DFT results

Task: estimate the PBE+U result for Cr2TiLa4O12 (#148).
Answer: largest local magnetic moment (spin contribution) 2.050 μB

Q: What does HSE06 give for a sheet of FeTe (on the lattice of FeSe)?
A: The largest local magnetic moment (spin contribution) is 2.987 μB.

Q: What does PBE give for CrSBr (Pmmn)?
A: The largest local magnetic moment (spin contribution) is 2.771 μB.
In the lab, it shows an ordered moment of 3.09 μB (orthorhombic FeOCl-type, for Cr, 1.8 K, neutron powder diffraction).

Q: What does PW91 give for MnLiF3 (#198) (remark: not the ground state)?
A: The largest local magnetic moment (spin contribution) is 4.465 μB.

Q: What does PBE+U give for CdCl2-type cobalt(II) chloride?
A: The largest local magnetic moment (spin contribution) is 2.733 μB.
In experiments on CoCl2 (R-3m), the ordered moment is 3.1 μB (rhombohedral, for Co, neutron diffraction).

Q: What does r2SCAN give for Ti4Ni3PbO12 (#204)?
A: The largest local magnetic moment (spin contribution) is 1.660 μB.

Task: estimate the PBE+U result for Mn2SeO4F2 (C2/c).
Answer: largest local magnetic moment (spin contribution) 4.670 μB

Q: What does PBEsol give for Ta2TiHfO8 (#21)?
A: The largest local magnetic moment (spin contribution) is 0.683 μB.